triclinic silver dimolybdate | PBE0 (remark: it relaxed far from the starting structure) | E<sub>f</sub>: -1.45 eV per atom
ilmenite (iron(II) titanate) | HSE06 | C33: 255 GPa | C44: 51.7 GPa | C66: 76.8 GPa
Zn<sub>3</sub>P<sub>2</sub>S<sub>8</sub> (P-4n2) | HSE06 | E<sub>f</sub>: -0.56 eV per atom
K<sub>3</sub>Ta<sub>2</sub>AsS<sub>11</sub> (Cc) | PBE+D3 | E<sub>f</sub>: -0.88 eV per atom
URu2Si2 (I4/mmm) | LDA (remark: in its own antiferromagnetic order) | net spin moment: 0.00 μB/atom
YAuGe (P6<sub>3</sub>mc) | HSEsol | atomic volume: 20.2 Å^3/atom [observed: volume 20.52 Å³/atom (diffraction)]
orthorhombic ZnSiN2 (Pna21), on the r2SCAN structure | G0W0@r²SCAN | calculated band gap: 5.25 eV
Cu3CdTi4O12 (Im-3) | r²SCAN+rVV10 | calculated band gap: 1.22 eV
LaNiO<sub>2</sub> (P4/mmm) | vdW-DF-cx | C33: 254 GPa | C44: 51.5 GPa | C66: 81.5 GPa
perovskite potassium magnesium fluoride | LDA (remark: without LO-TO splitting) | highest-frequency Γ mode without LO–TO splitting: 513 cm-1 [observed: highest zone-centre phonon 456.7 cm⁻¹ (single crystal, infrared reflectivity at room temperature)]
ZnCr2O4 (Fd-3m) | BEEF-vdW (remark: in its own antiferromagnetic order) | net spin moment: 0.00 μB/atom
SrGeO3 (Pm-3m) | AM05 | shear modulus of a randomly oriented polycrystal: 125 GPa | polycrystalline elastic modulus E: 304 GPa | isotropic transverse contraction ratio: 0.211 | C11: 305 GPa | C12: 110 GPa | C13: 110 GPa
lead tetraborate (Pmn2<sub>1</sub>), single point on the r2SCAN geometry | diffusion Monte Carlo | atomisation energy per atom: 6.40 eV per atom
orthorhombic VIr | RPBE | E<sub>f</sub>: -0.53 eV per atom
rock-salt YbS (Fm-3m) | HSE06 (remark: of the electrons alone, at long wavelengths) | refractive index: 2.50 | birefringence δ: 0.000
tetragonal CsO2 (I4/mmm) | r2SCAN | atomic volume: 23.9 Å^3/atom [observed: volume 24.55 Å³/atom (diffraction)]
Fe<sub>2</sub>MnSi (Fm-3m) | LDA | atomic volume: 10.2 Å^3/atom [observed: volume 10.92 Å³/atom (diffraction)]
cotunnite (lead chloride) | B3LYP | calculated minimum direct band gap: 5.17 eV [observed: band gap 4.86 eV (orthorhombic, 5 K, from n=1 and n=2 excitons, assumed hydrogenic, exciton series)]
chromium(III) oxychloride (Pmmn) | r2SCAN | atomic volume: 16.4 Å^3/atom
holmium cobaltite (Pnma) | PBE | lattice parameter a: 5.496 Å | unit-cell parameter b: 7.372 Å | c: 5.123 Å [observed: a = 5.416, b = 7.375, c = 5.144 Å (diffraction, on the paper's own axes)]
lithium gadolinium fluoride (I4<sub>1</sub>/a) | revPBE | atomic volume: 13.3 Å^3/atom
molybdenum sesquisulfide (P2<sub>1</sub>/m) | r²SCAN+D3 | spin moment at the Mo site: 0.10 Bohr magnetons
magnesium orthoborate (Pnnm) | HSE06+D3 | E<sub>f</sub>: -2.82 eV per atom
Ba2V2Te2O11 (P21/m) | r2SCAN | atomic volume: 16.3 Å^3/atom [observed: volume 16.18 Å³/atom (293 K, diffraction)]